Simulation summary

## CsTbCdSe₃ in Cmcm, no. 63
LDA results
lattice parameter a: 4.173 Å
lattice constant b: 15.464 Å
c-axis lattice parameter: 10.836 Å
observed: a = 4.261, b = 15.832, c = 11.11 Å (153 K, diffraction, on the paper's own axes)

## KV₄O₁₀ in Cmcm, no. 63
vdW-DF2 results
lattice parameter a: 3.693 Å
lattice constant b: 11.722 Å
c-axis lattice parameter: 19.739 Å
observed: a = 3.678, b = 11.612, c = 18.633 Å (diffraction, on the paper's own axes)

## wolframite-type MgMoO₄
HSEsol results
lattice parameter a: 4.661 Å
lattice constant b: 5.640 Å
c-axis lattice parameter: 4.839 Å
angle β between lattice vectors a and c: 90.13 degrees

## perovskite GdScO₃
PBE0 results
lattice parameter a: 5.739 Å
lattice constant b: 7.951 Å
c-axis lattice parameter: 5.478 Å
observed: a = 5.745, b = 7.931, c = 5.481 Å (orthorhombic perovskite, Pnma setting, powder X-ray diffraction, on the paper's own axes)

## CsPbI₂Br in Pnma, no. 62
vdW-DF3-opt2 results
lattice parameter a: 9.036 Å
lattice constant b: 11.617 Å
c-axis lattice parameter: 8.416 Å

## Ba₂BiInS₅ in Cmc2₁, no. 36
LAK results
lattice parameter a: 4.235 Å
lattice constant b: 18.791 Å
c-axis lattice parameter: 13.059 Å
observed: a = 4.253, b = 18.252, c = 12.685 Å (293 K, diffraction, on the paper's own axes)

## Th₃Si₂ in P4/mbm, no. 127
AM05 results
lattice parameter a: 7.751 Å
c-axis lattice parameter: 4.107 Å
observed: a = 7.84, c = 4.152 Å (x-ray diffraction)

## cyanospinel K₂Cd(CN)₄
revTPSS results
lattice parameter a: 13.054 Å
observed: a = 12.8 Å (spinel)

## SrCu2O2 in I41/amd
optB86b-vdW results
lattice parameter a: 5.446 Å
c-axis lattice parameter: 9.851 Å
observed: a = 5.48, c = 9.82 Å

## B2 PdIn
BEEF-vdW results
lattice parameter a: 3.335 Å
observed: a = 3.25 Å (B2)

## CdI2-type MnI₂
r2SCAN+U+rVV10 results
lattice parameter a: 4.144 Å
c-axis lattice parameter: 6.843 Å
observed: a = 4.16, c = 6.82 Å (CdI2 type)

## YNiAl2 in Cmcm
GGA-PBE results
lattice parameter a: 4.057 Å
lattice constant b: 10.279 Å
c-axis lattice parameter: 6.876 Å

## SbSBr in Pnma
vdW-DF3-opt2 results
lattice parameter a: 8.219 Å
lattice constant b: 3.950 Å
c-axis lattice parameter: 9.761 Å
observed: a = 8.178, b = 3.934, c = 9.7 Å (diffraction, on the paper's own axes)

## MnPSe₃ in R-3, no. 148
r2SCAN+D4 results
lattice parameter a: 6.356 Å
c-axis lattice parameter: 20.201 Å
observed: a = 6.387, c = 19.996 Å (rhombohedral layered van der Waals, hexagonal setting, diffraction)

## Sr(N₃)₂ in Fddd, no. 70
r2SCANh results
lattice parameter a: 6.094 Å
lattice constant b: 11.568 Å
c-axis lattice parameter: 11.812 Å
observed: a = 6.12, b = 11.546, c = 11.826 Å (single crystal, single-crystal X-ray diffraction, on the paper's own axes)

## spinel Co₃O₄
LDA results
lattice parameter a: 7.890 Å
observed: a = 8.09 Å (H1_1 (spinel type), diffraction)

## UAs2 in P4/nmm
vdW-DF-cx results
lattice parameter a: 3.926 Å
c-axis lattice parameter: 7.956 Å
observed: a = 3.954, c = 8.116 Å (Cu2Sb type (C38), X-ray powder diffraction)

## half-Heusler LiCdP in F-43m, no. 216
GGA-PBE results
lattice parameter a: 6.125 Å
observed: a = 6.087 Å (experimental value quoted from Pearson's Handbook)

## D022 TaAl₃
LDA results
lattice parameter a: 3.796 Å
c-axis lattice parameter: 8.440 Å
observed: a = 3.839, c = 8.535 Å (D022)

## cubic InP in F-43m, no. 216
SCAN results
lattice parameter a: 5.892 Å
observed: a = 5.87 Å (cubic, single crystal)

## ThOS in P4/nmm
RPBE results
lattice parameter a: 4.001 Å
c-axis lattice parameter: 6.842 Å
observed: a = 3.963, c = 6.746 Å (PbFCl type)

## Pd2Al in Pnma
PBE0 results
lattice parameter a: 5.437 Å
lattice constant b: 4.052 Å
c-axis lattice parameter: 7.814 Å

## delta′-LiAl₃ in Pm-3m, no. 221
vdW-DF-cx results
lattice parameter a: 4.021 Å
observed: a = 4.01 Å (δ' (L1_2), precipitate in Al-Li alloys)

## Ba₅Nb₄O₁₅ in P-3m1, no. 164
HSE06+D3 results
lattice parameter a: 5.739 Å
c-axis lattice parameter: 11.667 Å
observed: a = 5.79, c = 11.794 Å (powder XRD)